{"formula": "TiAlO3", "sg": "Pnma", "xc": "GGA-PBEsol", "mean atomic volume [Å^3/atom]": 9.0}
{"formula": "Ca2LaAsO6", "sg": "P21/c", "xc": "GGA-PBEsol", "mean atomic volume [Å^3/atom]": 12.9}
{"formula": "Ni3HgAlGa", "sg": "Pmmm", "case": "(001) plane strained biaxially by -0.5%", "xc": "r²SCAN", "mean atomic volume [Å^3/atom]": 12.9}
{"formula": "Ta3Pb", "sg": "I-42m", "xc": "vdW-DF2", "mean atomic volume [Å^3/atom]": 22.1}
{"formula": "Ti3MoGa2", "sg": "Cmmm", "xc": "SevenNet-l3i5 (machine-learned potential)", "mean atomic volume [Å^3/atom]": 15.8}
{"formula": "CoNiV4Se8", "sg": "P-1", "case": "at 10 GPa", "xc": "PET-OMAD-S (machine-learned potential)", "mean atomic volume [Å^3/atom]": 14.9}
{"formula": "Mo3WO12", "sg": "Cm", "xc": "rev-vdW-DF2", "mean atomic volume [Å^3/atom]": 12.7}
{"formula": "TiV3C2N2", "sg": "P-6m2", "xc": "GGA-PBEsol", "mean atomic volume [Å^3/atom]": 9.1}
{"formula": "Ta2CdBr6", "sg": "C2/m", "xc": "r2SCAN+D3(BJ)", "mean atomic volume [Å^3/atom]": 25.4}
{"formula": "ZrTi2Pd5", "sg": "I4/mmm", "xc": "GGA-PBEsol", "mean atomic volume [Å^3/atom]": 15.8}
{"formula": "Na4Li4HfZrO8", "sg": "P-1", "xc": "r²SCAN", "mean atomic volume [Å^3/atom]": 11.9}
{"formula": "Mg3MoO6", "sg": "R3", "xc": "r²SCAN", "mean atomic volume [Å^3/atom]": 10.4}
{"formula": "Ti2W2CoPt3Si8", "sg": "C2/m", "case": "at p = 4 GPa", "xc": "SevenNet-0 (machine-learned potential)", "remark": "doubtful: it relaxed to a cell whose proportions differ from the given one's by over 8%", "mean atomic volume [Å^3/atom]": 14.2}
{"formula": "strontium superoxide", "sg": "C2/c", "xc": "GGA-PBEsol", "mean atomic volume [Å^3/atom]": 12.2}
{"formula": "B2 NiTi", "sg": "Pm-3m", "case": "at p = 8 GPa", "observed": "NiTi (P21/m) at ambient pressure: volume 13.69 Å³/atom (diffraction)", "xc": "vdW-DF-cx", "mean atomic volume [Å^3/atom]": 12.6}
{"formula": "Hf3VN", "sg": "Pm-3m", "xc": "r2SCAN+rVV10", "mean atomic volume [Å^3/atom]": 16.7}
{"formula": "In5GaN5As", "sg": "Cm", "case": "(001) plane strained biaxially by +2%", "xc": "GGA-PBEsol", "mean atomic volume [Å^3/atom]": 16.7}
{"formula": "In6GaN7", "sg": "R3", "case": "under uniaxial strain of +1.2% in the [1-100] direction", "xc": "GGA-PBEsol", "mean atomic volume [Å^3/atom]": 14.9}
{"formula": "TaV6", "sg": "I4/mmm", "xc": "PET-MAD-S 1.6 (machine-learned potential)", "mean atomic volume [Å^3/atom]": 14.2}
{"formula": "Ti5Se4", "sg": "I4/m", "xc": "r²SCAN", "mean atomic volume [Å^3/atom]": 18.2}
{"formula": "YIrGe2", "sg": "Cmcm", "case": "at 3 GPa", "xc": "GGA-PBEsol", "mean atomic volume [Å^3/atom]": 18.6}
{"formula": "Ga7N2P5", "sg": "I-4m2", "case": "+2.25% uniaxial strain along [001]", "xc": "GGA-PBEsol", "mean atomic volume [Å^3/atom]": 17.4}
{"formula": "CdSn5Te6", "sg": "C2/m", "xc": "GGA-PBEsol", "mean atomic volume [Å^3/atom]": 30.4}
{"formula": "chlorine", "sg": "C2/m", "observed": "Cl (Cmce): volume 28.35 Å³/atom (100 K, diffraction)", "xc": "r2SCAN+D3(BJ)", "remark": "doubtful", "mean atomic volume [Å^3/atom]": 26.9}
{"formula": "CoNi3Al4", "sg": "Pmmm", "case": "(100) plane strained biaxially by +1%", "xc": "MACE-MPA-0 (machine-learned potential)", "mean atomic volume [Å^3/atom]": 12.0}
{"formula": "Ag2Mo2O7", "sg": "P-1", "observed": "volume 13.36 Å³/atom (diffraction)", "xc": "HSE", "remark": "doubtful: the cell may not be fully relaxed", "mean atomic volume [Å^3/atom]": 14.3}
{"formula": "HfTaSnTe6", "sg": "P3m1", "case": "+2% uniaxial strain along [11-20]", "xc": "rev-vdW-DF2", "mean atomic volume [Å^3/atom]": 29.9}
{"formula": "TiTa2S2Se4", "sg": "P3m1", "xc": "vdW-DF3-opt1", "mean atomic volume [Å^3/atom]": 21.3}
{"formula": "Pt2Se3", "sg": "R-3m", "xc": "r2SCAN+rVV10", "mean atomic volume [Å^3/atom]": 19.5}
{"formula": "NbMn2Te6", "sg": "C2/m", "xc": "rVV10", "mean atomic volume [Å^3/atom]": 27.0}
{"formula": "Sr2GeS3", "sg": "C2/c", "xc": "HSE", "mean atomic volume [Å^3/atom]": 25.7}
{"formula": "In4AsSb3", "sg": "I-42m", "xc": "HSE", "mean atomic volume [Å^3/atom]": 33.2}